Computed values

Compound; Symmetry; System; Theory; Remark; Result; experiment
tetragonal Hf2Mn; I4/mmm; -; PET-OMat-S (machine-learned potential); without LO-TO splitting; maximum zone-center phonon frequency (no LO-TO splitting) 188 cm⁻¹; -
monoclinic ScAgIn; Pm; -; HSE06; -; mean atomic volume 21 Å³ per atom; -
monoclinic Rh4As4SO3; Cm; -; MACE-MPA-0 (machine-learned potential); -; "G_VRH 35.44 GPa; Hill Young's modulus EH 94.64 GPa; Hill-averaged Poisson ratio 0.335; aggregate compressional wave velocity VP 4.499 km/s; transverse acoustic velocity vT in polycrystalline form 2.240 km/s; θD from elastic constants 300.1 K"; -
tetragonal Cs2PbCl2At2; I4/mmm; under 1.5 GPa pressure; HSE06; -; theoretical minimum direct energy gap 2.928 eV; -
cubic SnS2 (tin(IV) sulfide); Fd-3m; -; PBEsol; -; theoretical energy gap 1.1 eV; SnS2 (2H): band gap 2.18 eV
orthorhombic MgHf2Pt2; Immm; -; r²SCAN; doubtful: two programs disagree under PBEsol; c-axis length 7.713 Å; -
monoclinic Pb2Se3S; Pm; -; PET-OMat-S (machine-learned potential); doubtful: the cell and its end members may not have kept one structure; E_mix (ref. PbSe2 and PbS2, both Pnnm) 7.469 meV/atom; -
trigonal Te (tellurium); P3121; uniaxially strained by +1% along [0001]; PBEsol+D3(BJ); doubtful: it relaxed to a cell whose proportions differ from the given one's by over 8%; "E(ε) − E(0) 0.612 meV/atom; uniaxial stress (+ tensile, − compressive) 0.606 GPa"; -
orthorhombic PdPt3Ag4; C222; -; PBEsol; -; "aggregate compressional wave velocity VP 4.160 km/s; transverse acoustic velocity vT in polycrystalline form 1.931 km/s; θD from elastic constants 258.9 K"; -
Rh3NiGa2; Cmmm; -; SevenNet-l3i5 (machine-learned potential); -; "G_VRH 46.51 GPa; Hill Young's modulus EH 129.6 GPa; Hill-averaged Poisson ratio 0.393; aggregate compressional wave velocity VP 5.038 km/s; transverse acoustic velocity vT in polycrystalline form 2.118 km/s; θD from elastic constants 299.3 K"; -
trigonal LaCoPoO6; P312; -; PBEsol; -; "G_VRH 52.97 GPa; Hill Young's modulus EH 141.1 GPa; C11 237.9 GPa; C12 122.2 GPa; C13 99.44 GPa"; -
rhombohedral Zr2RuAl3; R-3m; -; HISS; -; lowest q = 0 optical phonon frequency ν_opt (minus sign if imaginary) 115.8 cm⁻¹; -
monoclinic CaGe4O9; C2; (010) in-plane biaxial strain of +0.5%; WC; -; theoretical minimum direct energy gap 3.275 eV; -
NaSrSeCl; R3m; -; LDA; -; mean atomic volume 26 Å³ per atom; -
tetragonal Hf2Zr3Cu; P4/mmm; -; PBEsol; without LO-TO splitting; maximum zone-center phonon frequency (no LO-TO splitting) 180 cm⁻¹; -
tetragonal CaGa2Se4 (calcium selenogallate); I422; -; r²SCAN; -; electron band mass 0.33 m₀; -
orthorhombic Mg4NiRh; Cmmm; (010) in-plane biaxial strain of -2%; r²SCAN; -; lowest q = 0 optical phonon frequency ν_opt (minus sign if imaginary) 138.4 cm⁻¹; -
trigonal SnPtS2Se2; P-3m1; (0001) in-plane biaxial strain of -2%; HISS; -; theoretical energy gap 1.1 eV; -
tetragonal Sr2OPo; P4/nmm; -; r2SCAN+D4; -; theoretical energy gap 2.2 eV; -
monoclinic GaAl3P3Sb; Cm; uniaxially strained by -2% along [010]; PBEsol; -; mean atomic volume 22 Å³ per atom; -
orthorhombic NbV4Ge; Cmmm; -; PET-MAD-S 1.6 (machine-learned potential); -; "transverse acoustic velocity vT in polycrystalline form 2.707 km/s; θD from elastic constants 373.7 K"; -
tetragonal BaSrTa2N2Se4; I4mm; -; r²SCAN; -; mean atomic volume 22 Å³ per atom; -
trigonal MgCo3Mn6O16; P3m1; -; PBEsol; "not the ground state; doubtful"; mean atomic volume 10 Å³ per atom; -
GaBP2; P-4m2; +1.2% biaxial strain in the (110) plane; rSCAN; -; "E(ε) − E(0) 3.170 meV/atom; average in-plane stress (tensile positive) 2.718 GPa"; -
MgVN2; R-3m; -; LDA; -; mean atomic volume 9 Å³ per atom; -
hexagonal PtAuGa; P63/mmc; -; MACE-MPA-0 (machine-learned potential); doubtful: the cell is unstable against strain in DFT; "C11 106.5 GPa; C12 246.2 GPa; C13 101.1 GPa; C33 235.6 GPa; C44 2.63 GPa"; -
orthorhombic Zr3NiO; Cmcm; -; HSE06; -; E_f -1.3 eV per atom; -
orthorhombic SiS2 (silicon(IV) sulfide); Pna21; (001) in-plane biaxial strain of +0.75%; SCAN+rVV10; -; mean atomic volume 22 Å³ per atom; unstrained SiS2 (I-42d): volume 21.34 Å³/atom (diffraction)
hexagonal W2TiMoTe8; P-6m2; uniaxially strained by +0.75% along [11-20]; r2SCAN+rVV10; -; lowest q = 0 optical phonon frequency ν_opt (minus sign if imaginary) 13.94 cm⁻¹; -
HfZrCN; Pmn21; -; PBEsol; -; mean atomic volume 13 Å³ per atom; -
orthorhombic MgCd2Se2Te; Imm2; -; PBEsol; -; mean atomic volume 30 Å³ per atom; -
trigonal CrCdInF6; P312; -; HSE06; -; largest on-site spin moment 2.591 μB; -